{"compound": "Sc4InAl2N7", "space_group": "Cm", "system": "neutral Sc vacancy (site 4 of 4), 42-atom cell", "method": "DFT-r2SCAN", "remark": "doubtful: the moment doesn't fit the electron count, so bands are partly filled on this k-mesh", "theoretical largest spacing between adjacent energy levels near the Fermi level [eV]": 1.542, "theoretical energy separation between the highest filled and lowest empty states [eV]": 0.000}
{"compound": "Cu2HgGeS2Se2", "space_group": "Fmm2", "method": "DFT-r2SCAN", "theoretical largest spacing between adjacent energy levels near the Fermi level [eV]": 0.211, "theoretical energy separation between the highest filled and lowest empty states [eV]": 0.211}
{"compound": "hexagonal WSi2", "space_group": "P6222", "method": "HISS", "theoretical largest spacing between adjacent energy levels near the Fermi level [eV]": 0.520, "theoretical energy separation between the highest filled and lowest empty states [eV]": 0.520, "measured": "WSi2 (hexagonal, P6222): band gap = 0.4 eV (film, thermal gap from intrinsic region above 800 K, metastable phase, sheet resistivity vs temperature)"}
{"compound": "Ga7PAs5Sb", "space_group": "Cm", "system": "neutral V(As) center (site 2 of 5), periodic cell with 42 atoms", "method": "DFT-HSE06", "theoretical largest spacing between adjacent energy levels near the Fermi level [eV]": 0.477, "theoretical energy separation between the highest filled and lowest empty states [eV]": 0.000}
{"compound": "Sr2Nb2O7", "space_group": "C2/m", "system": "neutral Sr vacancy, 33-atom cell", "method": "DD-r²SCANH", "remark": "doubtful", "theoretical largest spacing between adjacent energy levels near the Fermi level [eV]": 4.577, "measured": "undoped Sr2Nb2O7 (layered perovskite, Cmc21): band gap = 3.9 eV"}
{"compound": "Cs2GeSe4", "space_group": "C2/m", "system": "Ba(Cs) center (site 2 of 2), on 1 of 12 sublattice sites", "method": "DFT-HSE06", "theoretical largest spacing between adjacent energy levels near the Fermi level [eV]": 1.994, "theoretical energy separation between the highest filled and lowest empty states [eV]": 0.000}
{"compound": "enargite-type Cu3PS4", "system": "Cr(Cu) center (site 1 of 2), 16.7% Cr substitution", "method": "DFT-HSE06", "theoretical largest spacing between adjacent energy levels near the Fermi level [eV]": 1.514, "theoretical energy separation between the highest filled and lowest empty states [eV]": 1.514, "total spin magnetic moment of the cell [μ_B]": 5, "highest spin magnetic moment among all atomic sites [μ_B]": 4.007}
{"compound": "Sn3Br2I4", "space_group": "P-3m1", "system": "neutral Li interstitial, 36-atom cell", "method": "optB86b-vdW", "theoretical largest spacing between adjacent energy levels near the Fermi level [eV]": 1.713, "theoretical energy separation between the highest filled and lowest empty states [eV]": 0.000}
{"compound": "Mg2Mo3O8", "space_group": "P6_3mc", "method": "DFT-PBEsol", "remark": "doubtful: a label or description may not fit the structure that was computed", "theoretical largest spacing between adjacent energy levels near the Fermi level [eV]": 0.834, "theoretical energy separation between the highest filled and lowest empty states [eV]": 0.834}
{"compound": "WPbO4", "space_group": "P2_13", "system": "Bi(W) center, on 1 of 4 sublattice sites", "method": "DFT (LDA)", "theoretical largest spacing between adjacent energy levels near the Fermi level [eV]": 2.331, "theoretical energy separation between the highest filled and lowest empty states [eV]": 0.000, "measured": "undoped WPbO4 (I41/a): optical gap = 4.2 eV (room-temperature reflectance maximum)"}
{"compound": "Cd2SSe", "space_group": "Pmmn", "system": "neutral S(Se) center, periodic cell with 32 atoms", "method": "r²SCAN0", "theoretical largest spacing between adjacent energy levels near the Fermi level [eV]": 1.645, "theoretical energy separation between the highest filled and lowest empty states [eV]": 1.645}
{"compound": "Sr2SnO4", "space_group": "P42/ncm", "system": "Ba substituting for Sr, 1 in 8", "method": "HSEsol", "theoretical largest spacing between adjacent energy levels near the Fermi level [eV]": 4.715, "theoretical energy separation between the highest filled and lowest empty states [eV]": 4.715, "measured": "undoped Sr2SnO4 (Cmce): optical gap = 4.6 eV (roughly, at an unstated temperature, by optical absorption)"}